{"compound": "GaAlP₂", "space_group": "No. 160", "system": "Ga(P)× center (next to 1 Al and 3 Ga), 28 atoms per supercell, pure elements as reference", "method": "rSCAN", "remark": "doubtful: it includes the strain energy of another functional's geometry", "formation energy E_f [eV]": 3.20}
{"compound": "hafnium titanate (HfTiO₄)", "space_group": "No. 12", "system": "V(Hf)× center, 36 atoms per supercell, pure elements as reference", "method": "r²SCAN", "remark": "doubtful: it includes the strain energy of another functional's geometry", "formation energy E_f [eV]": 15.01}
{"compound": "Li2TaNbO6", "space_group": "Amm2", "system": "(010) surface, 6.6 Å film", "method": "PBEsol", "mean distance to the closest neighbouring atom [Å]": 1.866, "film thickness measured between the outermost atomic centers [Å]": 6.076, "separation of the closest pair of atoms [Å]": 1.816}
{"compound": "La3Al11", "space_group": "C2/m", "method": "PBE", "density of states N(E) averaged over approximately EF ± 0.4 eV [states/eV per atom]": 0.333}
{"compound": "In₅Ga₃N₈", "space_group": "No. 81", "method": "PBE", "mean atomic volume [Å3/atom]": 14.3}
{"compound": "GaAl2PAs2", "space_group": "P3m1", "system": "(11-20) surface, 4.0 Å film", "method": "LDA", "electron affinity [eV]": 3.98}
{"compound": "ZnIn2", "space_group": "I4/mcm", "method": "MACE-MPA-0 (machine-learned potential)", "mean atomic volume [Å3/atom]": 23.0}
{"compound": "Li4S3O", "space_group": "P3m1", "method": "PBE", "directionally averaged hole effective mass (harmonic mean) [m_0]": 1.186, "frequency of the highest optical mode at Γ in the computed cell [cm⁻¹]": 644.0}
{"compound": "HfTaSe₃Te", "space_group": "No. 6", "system": "Te(Se)× center (site 4 of 6), 24 atoms per supercell, pure elements as reference", "method": "MACE-MPA-0 (machine-learned potential)", "remark": "doubtful: it includes the strain energy of another functional's geometry", "formation energy E_f [eV]": 0.96}
{"compound": "GaNbS2Se2", "space_group": "Pm", "system": "sheet, 1 layer", "method": "PBE+D3(BJ)", "remark": "doubtful", "workfunction [eV]": 5.54}
{"compound": "η2-AlCu", "observed": "volume 14.03 Å³/atom (diffraction)", "method": "LDA", "mean atomic volume [Å3/atom]": 13.2}
{"compound": "ζ′-Au₅Sn", "system": "In(Sn) center, 1-in-4 replacement", "method": "LDA", "remark": "doubtful: it includes the strain energy of another functional's geometry", "substitution energy [eV]": -0.15}
{"compound": "molybdenum (Mo)", "system": "(111) facet, 8.1 Å thick film", "method": "revPBE", "density of states N(E) averaged over approximately EF ± 0.2 eV [states/eV per atom]": 0.726}
{"compound": "delta-titanium hydride (111)", "space_group": "No. 225", "system": "10.2 Å thick film", "method": "PW91", "workfunction [eV]": 4.19}
{"compound": "Ga2AlAs3", "space_group": "P3m1", "system": "(11-20) surface, 6.1 Å film", "method": "PET-OMat-S (machine-learned potential)", "surface formation energy [J m-2]": 0.64}
{"compound": "TiB", "space_group": "Pnma", "system": "(001) surface, 9.1 Å film", "method": "PBEsol", "workfunction [eV]": 3.72}
{"compound": "WMoO₄ (010)", "space_group": "No. 65", "system": "10.5 Å thick film", "method": "PBEsol", "density of states N(E) averaged over approximately EF ± 0.2 eV [states/eV per atom]": 0.370}
{"compound": "CsRbH2", "space_group": "P4/mmm", "method": "PBE0", "computed energy band gap [eV]": 3.28}
{"compound": "Sb₂SeTe₂", "space_group": "No. 12", "system": "I(Te) center (6-fold site), 1-in-12 replacement", "method": "PET-OMAD-S+D3(BJ) (machine-learned potential)", "substitution energy [eV]": -0.44}
{"compound": "MnP-type palladium monosilicide", "space_group": "No. 62", "observed": "volume 14.51 Å³/atom (diffraction)", "method": "PET-OMAD-S (machine-learned potential)", "mean atomic volume [Å3/atom]": 14.5}
{"compound": "NaCl-type indium phosphide", "system": "Si(P) center, 1-in-16 replacement", "method": "PBE", "remark": "doubtful", "density of states N(E) averaged over approximately EF ± 0.4 eV [states/eV per atom]": 0.490}
{"compound": "Li2MnCl4", "space_group": "Fmmm", "method": "PBE", "unit cell dimension a [Å]": 7.265, "b-axis length [Å]": 7.267, "c [Å]": 10.48}
{"compound": "zirconium ditelluride (ZrTe₂)", "space_group": "No. 164", "system": "sheet, 3-layer", "method": "LDA", "density of states N(E) averaged over approximately EF ± 0.2 eV [states/eV per atom]": 0.335}
{"compound": "NiRuSi4", "space_group": "P4/mmm", "method": "PBE", "remark": "doubtful", "density of states N(E) averaged over approximately EF ± 0.4 eV [states/eV per atom]": 0.363}